MgScAuCu [F-43m] by MACE-MPA-0 (machine-learned potential) -> mean atomic volume 17.8 Å³/atom
CaTlSCl [R3m] by rVV10 -> mean atomic volume 28.0 Å³/atom
Mo2PtNi [P4/mmm] by rMS-RPBEl -> mean atomic volume 14.0 Å³/atom
RuGa2 [Fddd], under an applied pressure of 3 GPa by PET-MAD-S 1.6 (machine-learned potential) -> mean atomic volume 13.7 Å³/atom
HfSn2GeO8 [Imm2] by BEEF-vdW -> mean atomic volume 12.0 Å³/atom
Mg2AuGaSe4 [I-42m], at 6 GPa by PET-OMat-S+D3(BJ) (machine-learned potential) -> mean atomic volume 22.9 Å³/atom
stannite Cu2HgSnTe4, biaxially strained by +1.5% in the (001) plane by hybrid DFT (HSE06) -> mean atomic volume 30.8 Å³/atom
Al3PAsSb [C222_1], under an applied pressure of 1.5 GPa by DFT-PBEsol -> mean atomic volume 23.4 Å³/atom
MgZnGeSe4 [I-4] by DFT (LDA) -> mean atomic volume 24.4 Å³/atom
Fr3HBrCl [C2/m] by PBE0+SOC -> mean atomic volume 44.7 Å³/atom
BaNi3 [R-3m], +1% axial strain in the [0001] direction by r²SCAN+rVV10 -> mean atomic volume 19.0 Å³/atom
Hf2TaCN2 [I4/mmm] by r²SCAN-L -> mean atomic volume 11.5 Å³/atom
ScWN3 [P2_1/m] by DFT (LDA) -> mean atomic volume 12.9 Å³/atom
HfZr3Zn2In2 [I4mm] by PET-OMAD-S (machine-learned potential) -> mean atomic volume 19.4 Å³/atom
Ba2SiAl [R3m] by DFT (r2SCAN) -> mean atomic volume 38.1 Å³/atom
Nb6CN5 [Amm2] by DFT-PBEsol -> mean atomic volume 11.4 Å³/atom
wurtzite InP [P6_3mc], +1% axial strain in the [1-100] direction by DFT (r2SCAN) -> mean atomic volume 25.9 Å³/atom [observed: unstrained InP (F-43m): volume 25.03 Å³/atom (diffraction)]
NiSnF6 [R-3] by PBEsol+U -> mean atomic volume 12.6 Å³/atom [observed: volume 13.18 Å³/atom (diffraction)]
CuMgZnAlS4 [I-4] by DFT (r2SCAN) -> mean atomic volume 19.7 Å³/atom
Cd3S2Se [Immm], under an applied pressure of 0.5 GPa by hybrid DFT (HSE06) -> mean atomic volume 21.0 Å³/atom
B19 VPt [Pmma] by hybrid DFT (HSE06) -> mean atomic volume 13.8 Å³/atom [observed: VPt (P4/mmm): volume 14.08 Å³/atom (diffraction)]
Ca2MgPd2 [Immm] by SevenNet-0 (machine-learned potential) -> mean atomic volume 23.1 Å³/atom
Cd3ZnSTe3 [R3m] by DFT (LDA) -> mean atomic volume 29.6 Å³/atom
MgCu2GeTe3Se [Cm] by DFT (r2SCAN) -> mean atomic volume 26.9 Å³/atom
zinc-blende MgS by AM05 -> mean atomic volume 22.8 Å³/atom [observed: MgS (Fm-3m): volume 17.61 Å³/atom (diffraction)]
SnSiO4 [Cmmm] by DFT-PBEsol -> mean atomic volume 9.9 Å³/atom
TaNb3Mo4 [Pmmm] by DFT (r2SCAN) -> mean atomic volume 16.7 Å³/atom
MoS3 [Imma], +1% biaxial strain in the (001) plane by hybrid DFT (HSE06) -> mean atomic volume 19.1 Å³/atom
CdGe3C2 [P3m1], under an applied pressure of 5 GPa by PET-MAD-S 1.6 (machine-learned potential) -> mean atomic volume 16.0 Å³/atom
RhScAl2S6 [R-3] by r²SCAN+D3(BJ) -> mean atomic volume 18.2 Å³/atom
TiPdZn2 [Pmmn] by DFT-PBEsol -> mean atomic volume 14.2 Å³/atom
zircon-type HfSiO4 by vdW-DF-cx -> mean atomic volume 10.8 Å³/atom [observed: volume 10.73 Å³/atom (diffraction)]